DFT results

At the r²SCAN level, a (111)-oriented surface of orthorhombic molybdenum monoboride shows a surface energy of 2.63 J/m2. At the r²SCAN level, CuLa₂PbO₆ (P2₁/c, monoclinic) shows a largest atomic moment of 0.66 μB, a magnetisation of 0.08 T and a lead of parallel spins over the best other order of 2 meV per magnetic atom. At the HSE level, Ag₃KS₂ (P3̄m1, trigonal) shows a volume of 29.8 Å³/atom. At the r²SCAN level, GaCo₄Mn₂Sb (P4/mmm, tetragonal) shows a density of 9.05 g/cm³, an energy above competing phases of -11 meV/atom, a cohesive energy of 4.05 eV/atom and a states at Fermi level of 0.34 per eV per atom. According to GGA-PBE, BaFe₂O₄ (barium monoferrite) (C2, monoclinic) has a volume of 16.5 Å³/atom. As measured, BaFe2O4 (Cmc21) has a volume of 15.40 Å³/atom (diffraction). According to HSE, ThLiNF₂ (I4₁/amd, tetragonal) has a theoretical band gap of 3.86 eV. According to HSE, Au₃KSe₂ (P3̄m1, trigonal) has a volume of 30.7 Å³/atom. At the HSE level, Al3BO6 (P-1) shows a theoretical least direct gap of 7.90 eV. According to r²SCAN, ZrScLiO₄ (P4₃22, tetragonal) has a volume of 12.3 Å³/atom. According to r2SCAN+U, ZnMnF6 (R-3) has a volume of 11.7 Å³/atom. According to r²SCAN, Pb₃Rb (P6₃/mmc, hexagonal) has a magnetic moment of 0.00 μB/atom. According to r²SCAN, WRu3Ga2 (I4/mmm) has a formation energy of -0.32 eV/atom.